Simulation summary

C6H8B2O4 [P-1], -1.2% biaxial strain in the (010) plane; HSE06+D3; lattice constant a: 4.857 Å; lattice constant b: 5.355 Å; lattice constant c: 7.173 Å; density: 1.551 g/cm³; mean distance to the nearest neighbour: 1.102 Å; shortest distance from B to its first shell of neighbours: 1.364 Å [experiment: C6H8B2O4 (P-1): a = 4.989, b = 5.305, c = 7.368 Å (293 K, X-ray diffraction, on the paper's own axes)]